{"compound": "double perovskite Ba2CdWO6", "space_group": "Fm-3m", "method": "DFT-HSE06", "volume [Å³/atom]": 14.6}
{"compound": "PtSnSe3", "space_group": "P-1", "system": "chemically ordered, C2/m", "method": "r2SCAN+rVV10", "volume [Å³/atom]": 26.8}
{"compound": "Mg2Ti4CN", "space_group": "P-3m1", "system": "-3% uniaxial strain along [0001]", "method": "DFT-r2SCAN", "volume [Å³/atom]": 14.7}
{"compound": "Fr4ZnP2", "space_group": "R-3m", "method": "r2SCAN+SOC", "volume [Å³/atom]": 45.1}
{"compound": "ordered Mg0.2Cd0.4Hg0.4Se", "space_group": "I-4m2", "system": "biaxially strained by -0.8% in the (001) plane", "method": "DFT-r2SCAN", "volume [Å³/atom]": 28.5}
{"compound": "MnCo2Zn3", "space_group": "Cmmm", "method": "MACE-MPA-0 (machine-learned potential)", "volume [Å³/atom]": 12.8}
{"compound": "Pb4HgS3Se2", "space_group": "I4/mmm", "method": "rSCAN", "volume [Å³/atom]": 26.9}
{"compound": "SrLu2HfO6", "space_group": "R-3", "method": "DFT-HSE06", "volume [Å³/atom]": 15.0}
{"compound": "Ag2CuSn", "space_group": "Fm-3m", "method": "AM05", "volume [Å³/atom]": 17.1}
{"compound": "LaTeSe2O", "space_group": "P4/nmm", "system": "+2.25% biaxial strain in the (001) plane", "method": "MACE-MPA-0 (machine-learned potential)", "volume [Å³/atom]": 24.7}
{"compound": "ordered Cs0.5Rb1.5PdH4", "space_group": "P-4", "system": "at 1 GPa", "method": "DFT-r2SCAN", "volume [Å³/atom]": 20.6}
{"compound": "bcc tantalum", "method": "LAK", "volume [Å³/atom]": 19.0, "measured": "volume 18.06 Å³/atom (diffraction)"}
{"compound": "La8Pd2Se2S3O", "space_group": "C2/m", "system": "at 4.5 GPa", "method": "DFT-r2SCAN", "volume [Å³/atom]": 24.6}
{"compound": "palladium sulfide", "space_group": "P63/mmc", "system": "biaxially strained by +2% in the (0001) plane", "method": "DFT (LDA)", "volume [Å³/atom]": 15.7, "measured": "unstrained PdS (P42/m): volume 17.08 Å³/atom (diffraction)"}
{"compound": "Rb2WBr6", "space_group": "Fm-3m", "method": "rVV10+U", "volume [Å³/atom]": 31.3, "measured": "volume 32.06 Å³/atom (diffraction)"}
{"compound": "InSbSeTe2", "space_group": "R-3m", "system": "R-3m ordering, 33% unlike pairs", "method": "rev-vdW-DF2", "volume [Å³/atom]": 30.3}
{"compound": "CrFeH", "space_group": "Pmma", "system": "biaxially strained by +1.5% in the (100) plane", "method": "PET-MAD-S 1.6 (machine-learned potential)", "volume [Å³/atom]": 7.8}
{"compound": "ordered SrSe0.25Te0.75", "space_group": "Cmmm", "system": "uniaxial [100] strain of +1.2%", "method": "DFT-r2SCAN", "volume [Å³/atom]": 36.2}
{"compound": "Fe5PtCoNi3", "space_group": "P4mm", "system": "biaxially strained by -0.8% in the (001) plane", "method": "MACE-MPA-0 (machine-learned potential)", "volume [Å³/atom]": 12.0}
{"compound": "Pd3Zn2In", "space_group": "P4/mmm", "method": "DFT-PBEsol", "volume [Å³/atom]": 14.9}
{"compound": "Rb2Al2BiAsH2", "space_group": "Pm", "method": "DFT-HSE06", "volume [Å³/atom]": 26.1}
{"compound": "InAl3N2P2", "space_group": "Cmm2", "method": "PET-OMAD-S (machine-learned potential)", "volume [Å³/atom]": 16.0}
{"compound": "Ca2Mg3Cu2", "space_group": "C2/m", "method": "DFT-PBEsol", "volume [Å³/atom]": 22.1}
{"compound": "C22H14N2O2S", "space_group": "C2/c", "method": "r2SCAN+D4", "volume [Å³/atom]": 10.3, "measured": "volume 10.67 Å³/atom (293 K, diffraction)"}
{"compound": "ordered SnS0.2Se0.6Te0.2", "space_group": "I4mm", "system": "uniaxial [001] strain of +2%", "method": "DFT-PBEsol", "volume [Å³/atom]": 27.4}
{"compound": "LiVSe2", "space_group": "R3m", "system": "biaxially strained by +1.5% in the (0001) plane", "method": "DFT-HSE06", "volume [Å³/atom]": 16.9}
{"compound": "chromium diboride", "space_group": "R-3m", "system": "biaxially strained by +1.2% in the (10-10) plane", "method": "SevenNet-0 (machine-learned potential)", "volume [Å³/atom]": 8.1, "measured": "unstrained CrB2 (P6/mmm): volume 7.82 Å³/atom (diffraction)"}
{"compound": "CaAu2SiSe4", "space_group": "I222", "method": "MACE-MPA-0 (machine-learned potential)", "volume [Å³/atom]": 28.4}
{"compound": "MgHg2S3", "space_group": "Cc", "method": "DFT (LDA)", "volume [Å³/atom]": 23.9}
{"compound": "Au4SrAs2", "space_group": "R-3m", "method": "DFT-r2SCAN", "volume [Å³/atom]": 21.1}
{"compound": "1T-SiTe2", "space_group": "P-3m1", "method": "rev-vdW-DF2", "volume [Å³/atom]": 27.7}
{"compound": "Sn5C4O", "space_group": "Immm", "system": "biaxially strained by +3% in the (001) plane", "method": "DFT-PBEsol", "volume [Å³/atom]": 14.3}